Compound, Space group, Case, Theory, Remark, Result, observed
monoclinic HgAuSeF, "P2_1/m, #11", -, r2SCAN, -, calculated density 8.98 g/cc; energy above the convex hull of competing phases 86 meV atom⁻¹; cohesive energy 2.48 eV per atom, -
pyrite-type NiS2, Pa-3, -, r2SCAN, -, formation energy per atom -0.43 eV per atom, formation enthalpy = -140 kJ/mol (298 K)
rhombohedral Sc5Ti3N8, "R-3m, #166", -, r2SCAN, -, lowest principal plasma energy 5.11 eV; intermediate-to-maximum principal plasma frequency ratio 1; solar absorptivity of a planar surface 50 %; light transmittance τ_v of a layer of thickness 10 nm under daylight illumination 73 %; LSPR quality factor −ε′/ε″ (λ = 633 nm) 0.00; reflectance R at λ = 633 nm 8 %, -
LuCoO3 perovskite, "Pnma, #62", "(121) facet, no spin", r2SCAN, -, E_surf 1.83 J m⁻², -
NbPd7, C2/m, -, r2SCAN, -, calculated density 11.51 g/cc; energy above the convex hull of competing phases 59 meV atom⁻¹; cohesive energy 4.65 eV per atom; N(E_F) 0.58 per eV per atom, -
orthorhombic La2MgO4, "Cmce, #64", (010) facet, r2SCAN, -, E_surf 1.12 J m⁻², -
tetragonal ZnAl2Se4, "I-4, #82", "bands: hse06, direction: fastest, kelvin: 300, field: 100, length: 50, height: 0.4", "ensemble Monte Carlo (on r2SCAN's valleys corrected by HSE06, with an input set by hand)", with an input chosen by hand, maximum of the electron velocity–field curve 1.60 10⁷ cm/s; E-field to attain 90% of max. electron velocity 45 kV/cm; field strength at which the electron drift velocity v_d peaks 64 kV/cm; percentage fall in electron velocity from its maximum on doubling the field 21 %; electron drift velocity at 100 kV/cm 1.41 10⁷ cm/s; electron ⟨E⟩ at 100 kV/cm 0.351 eV, -
AgMg2InTe4, I-42m, -, r2SCAN, -, calculated density 4.78 g/cc; energy above the convex hull of competing phases 8 meV atom⁻¹; cohesive energy 2.93 eV per atom, -
cubic ZnTe, "F-43m, #216", -, PBEsol, -, "max. thickness-shear k² 0.2 %; largest thin-film transverse piezoelectric coefficient e31,f 0.08 C/m2; maximum piezoelectric energy-harvesting FOM (e31,f)²/(ε_0ε_r) 0.1 GPa", -
tetragonal CaY2O2, "I4/mmm, #139", -, r2SCAN+rVV10, -, optical transmission window width above the lowest-energy plasmon 1.34 eV; spectral width of the hyperbolic region 0.29 eV; C* 49; CIE 1976 lightness (L*) 74; CIE a* -9; yellowness (b*) 48, -
orthorhombic Mn6Fe2Co, "Amm2, #38", -, r2SCAN, -, atomic volume 12.9 Å3/atom, -
rhombohedral Bi3O3S, "R-3, #148", -, r2SCAN, -, G-modulus 25 GPa; Young's modulus 59 GPa, -
CaAgPO4, Cmcm, -, r2SCAN, -, net spin moment 0.00 μ_B/atom, -
Mg2TeS, R3m, -, r2SCAN+rVV10, -, atomic volume 27.6 Å3/atom, -
Sr2GeO4, P21/c, -, r2SCAN, -, "κ_lat along the a axis at room temperature from the phonon Boltzmann equation in r2SCAN 1.77 W m-1 K-1; κ_L along b at room temperature (r2SCAN, phonon BTE) 2.49 W m-1 K-1; c-axis κ_lat at room temperature from first-principles Boltzmann transport (r²SCAN) 1.79 W m-1 K-1; mean free path above which phonons carry half of the heat at room temperature (Boltzmann transport, r²SCAN) 14.6 nm; average lattice thermal conductivity κ_L at room temperature without isotope scattering (Boltzmann transport equation, r2SCAN) 2.00 W m-1 K-1; proportion of heat-carrying phonon scattering due to four-phonon interactions in an r2SCAN BTE calculation at room temperature 10.1 %", -
hexagonal MgTaB4, "P6/mmm, #191", -, PBEsol, -, calculated density 7.41 g/cc; energy above the convex hull of competing phases 37 meV atom⁻¹; N(E_F) 0.29 per eV per atom, -
monoclinic Ba3Mo2O8, "C2, #5", -, r2SCAN+U, -, formation energy per atom -2.65 eV per atom, -
24R-SiC, "R3m, #160", -, HSE06, -, calculated min. direct gap 3.80 eV, "SiC (cubic, F-43m): smallest direct gap = 6.0 eV (300 K)"
tetragonal FeNi7, "P4/mmm, #123", -, "phonons alone in PBEsol, with the spins held in order, at 300 K", -, resistivity due to electron-phonon scattering at room temperature 2.03 μΩ cm; electron mean free path due to electron-phonon scattering at room temperature 69.5 nm, -
orthorhombic K2PtO2, "Immm, #71", -, HSE06, -, calculated electronic band gap 2.83 eV, -
IrCu, R-3m, -, r2SCAN, the magnetic order is undecided, maximum local magnetic moment 0.25 Bohr magnetons; μ_0M 0.13 T; magnitude of the spin polarization at the Fermi level 9 %; energetic preference for ferromagnetism over the lowest-lying alternative ordering 1 meV per magnetic atom, -
orthorhombic Li2BaPt, "Pmmn, #59", -, r2SCAN, -, atomic volume 23.3 Å3/atom, -
Ga2SiTe, I-42d, carriers: electrons, "PBEsol, with HSE06's band energies", -, "relative contribution of acoustic phonons to the resistivity for conduction electrons, to the nearest 5 per cent 5 %; electron density-of-states effective mass (HSE06) 0.85 mₑ", -
cubic SmN, "Fm-3m, #225", -, r2SCAN, -, atomic volume 16.2 Å3/atom, volume = 15.89 Å³/atom (diffraction)
tetragonal LiInTe2, "I-42d, #122", -, HSE06+D3, -, "maximum phonon frequency ω_max at Γ (HSE06, no NAC) 373 1/cm; Raman scattering efficiency of the strongest peak above 50 cm⁻¹ (HSE06) 2810.5 10⁻⁹ per cm and steradian; area of the most intense Raman band as a percentage of the total spectral area (HSE06) 43 %; total Raman scattering efficiency above 50 cm⁻¹ (HSE06, LO modes excluded) 6485.8 10⁻⁹ per cm and steradian; wavenumber of the most intense Raman band calculated with HSE06 123 1/cm", -
monoclinic Fe3Ir8, "C2/m, #12", -, r2SCAN, -, maximum local magnetic moment 3.17 Bohr magnetons; μ_0M 0.25 T; magnitude of the spin polarization at the Fermi level 10 %; energetic preference for ferromagnetism over the lowest-lying alternative ordering -32 meV per magnetic atom, -
pseudowollastonite-type SrSiO3, -, -, HSE06, -, calculated min. direct gap 6.47 eV; calculated band gap including spin-orbit coupling 6.40 eV; calculated density 3.63 g/cc; energy above the convex hull of competing phases -67 meV atom⁻¹, density = 3.65 g/cm³ (monoclinic)
orthorhombic In2TiO5, "Pnma, #62", -, r2SCANh, -, ε_s 21.9, -
rhombohedral Nb2Ga4C5, "R-3m, #166", -, r2SCAN, -, calculated density 6.71 g/cc; energy above the convex hull of competing phases 355 meV atom⁻¹; cohesive energy 5.55 eV per atom; N(E_F) 0.15 per eV per atom, -
tetragonal ordered MgSn0.5Si0.5As2, "I-4, #82", temperature: 300, HSE06, -, c-axis lattice thermal conductivity at room temperature from the Boltzmann transport equation with HSE06 14.19 W m-1 K-1, -
Cu2HgSiSeS3, Cm, -, HSE06, -, net spin moment 0.00 μ_B/atom, -
rock-salt MgSe, "Fm-3m, #225", -, Boltzmann equation in r2SCAN, -, "ratio of coherence conductivity κ_c to total lattice thermal conductivity κ_L at room temperature (BTE with the r2SCAN functional) 1.01 %; max/min LTC anisotropy at room temperature (DFT-r2SCAN + BTE) 1.00; worst-direction phonon thermal conductivity k_ph at room temperature (Boltzmann transport, r2SCAN) 10.79 W m-1 K-1; mean ratio of phonon line width to phonon frequency at room temperature (DFT-BTE, r2SCAN) 3.21 %; direction-averaged lattice contribution to the thermal conductivity at room temperature from Boltzmann transport theory at the r2SCAN level 10.79 W m-1 K-1", -